Computed values

We ran WC on InRuMg2 (P63/mmc) (remark: doubtful: it includes the strain energy of another functional's geometry) and found that its formation energy per atom is -0.04 eV atom⁻¹.
When C18H16S2 (P21/c) (at 3 GPa) is calculated with PBEsol+D3 (remark: doubtful), the harmonic mean of the directional hole effective masses is 2.772 m_0.
When Ni6TiGe (P4/mmm) is calculated with PBEsol, the bulk modulus K is 217 GPa.
When RhCrHf2 (P4/mmm) is calculated with PET-OMat-S (machine-learned potential), the isotropic shear modulus μ (Hill approximation) is 62.10 GPa, the Young's modulus (Voigt–Reuss–Hill average) is 164.3 GPa, the C11 is 224.8 GPa, the C12 is 125.1 GPa, the C13 is 113.3 GPa and the C33 is 238.9 GPa.
When Al2Cu3Ni2Nb (P3m1) is calculated with r2SCAN, the volume per atom is 13.2 Å3/atom.
We ran LDA on ordered Mg0.125Zn0.875O (P3m1) (remark: doubtful: it includes the strain energy of another functional's geometry) and found that its formation energy per atom is -1.92 eV atom⁻¹.
When unstrained PbS (Fm-3m) is measured, the band gap is 0.42 eV (300 K). When galena (PbS) (Fm-3m) (+1% biaxial strain in the (110) plane, other dimensions held) is calculated with AM05, the calculated electronic band gap is 0.45 eV.
When Mo3Ti (R-3m) (-3% (11-20) biaxial strain) is calculated with SevenNet-0 (machine-learned potential), the volume per atom is 15.8 Å3/atom.
When RuAgKCl6 (P312) is calculated with MACE-MPA-0 (machine-learned potential), the C44 is 4.27 GPa, the ν_VRH is 0.354, the polycrystalline longitudinal elastic wave velocity vl is 2.430 km s⁻¹, the vt (polycrystal) is 1.156 km s⁻¹ and the elastic Debye temperature θD is 124.5 K.
In the lab, USb2 (P4/nmm) shows a volume of 26.59 Å³/atom (diffraction). We ran PET-OMat-S (machine-learned potential) on USb2 (P4/nmm) and found that its volume per atom is 27.0 Å3/atom.
In the lab, Ar (solid, Fm-3m) shows an exciton binding energy of 2.36 eV (depends on the exciton model applied) and a refractive index of 1.29 (20 K). We ran HSE06+BSE on bcc Ar (Im-3m) and found that its binding energy E_bind of the lowest momentum-direct exciton is 2.487 eV, its EX (lowest bright state) is 7.695 eV and its RI at 589 nm (incl. excitons) is 1.394.
We ran PBEsol+DMFT on CsCrTe2 (R3m) and found that its max. long-lived d moment (PM state) is 3.393 μ_B and its max. d-shell μ_inst is 3.589 μ_B.
When TiIn2S3 (P21/m) is calculated with r2SCAN+rVV10, the calculated electronic band gap is 0.00 eV.
We ran HSE06+D3 on C16H4F6P2Se2 (P-1) (at 3 GPa) and found that its calculated electronic band gap is 1.68 eV.
When Cd5NiO6 (P31m) is calculated with PBEsol, the total magnetic moment per atom is 0.18 μ_B/atom.
We ran HSE06 on GaAl3Ru4Ti4Nb4 (P-43m) and found that its total magnetic moment per atom is 0.50 μ_B/atom.